triclinic Nb6MgO16 (space group P1) was studied in PBEsol, where its volume equals 11.8 A^3/atom.
Within r²SCAN, soda niter (sodium nitrate) is found to have a volume of 12.1 A^3/atom. When it is measured, the volume is 12.69 Å³/atom (diffraction).